Calculated properties

Compound  Symmetry  System  experiment  Theory  Remark  Result
chalcostibite CuSbS2  Pnma  +2.4% uniaxial strain along [100]  CuSbS2 (orthorhombic chalcostibite, Pnma): highest zone-centre phonon = 332 cm⁻¹ (film, Raman spectroscopy)  GGA-PBEsol  without LO-TO splitting  highest phonon wavenumber at q = 0 (without LO–TO splitting) 338 cm⁻¹
Sb3InSe2S2Te2  Cm  -  -  DFT-LDA  doubtful: it includes the strain energy of another functional's geometry  heat of formation -0.29 eV atom⁻¹
Mg5CdPt4Au2  I4/mmm  at 10 GPa  -  MACE-MPA-0 (machine-learned potential)  without LO-TO splitting  highest phonon wavenumber at q = 0 (without LO–TO splitting) 334 cm⁻¹
β1-Cu3Al  -  ε_[111] = +0.75%, uniaxial  -  MS-PBEl  -  computed band gap 0.00 eV
SrFe2PAs  I4mm  -  -  TM  -  heat of formation -0.67 eV atom⁻¹
MgThI2Br4  C2/m  -  -  r²SCAN+D3(BJ)  -  density 4.551 g/cm³; mean NN distance 2.779 Å; unit-cell edge length a 7.176 Å; length of lattice vector b 11.87 Å; lattice parameter c 7.112 Å; ∠(a, c) of the conventional cell 91.36 degrees
SrLa2AlC  P4/mmm  -  -  MACE-MPA-0 (machine-learned potential)  -  atomic volume 27.8 Å3/atom
InYTe2  R3m  constrained to the InBiTe2 lattice  -  MACE-MPA-0 (machine-learned potential)  -  lowest zone-centre optic mode frequency (negative when imaginary) 44.49 cm⁻¹
Li2MgSnSe2Te2  C2  -  -  HSE  -  computed band gap 2.12 eV
TiAgAl5  P4/mmm  -  -  MS2  -  DOS near EF (about ±0.2 eV) 0.384 states/eV per atom
Al  Fm-3m  -  -  r²SCAN+rVV10  doubtful  DOS near EF (about ±0.4 eV) 0.349 states/eV per atom
ordered Zn0.5Cd0.5At2  P2/m  -  -  LDA (VWN)  doubtful: it includes the strain energy of another functional's geometry  enthalpy of mixing ΔH_mix from the P-3m1 end members CdAt2 and ZnAt2 7.002 meV per atom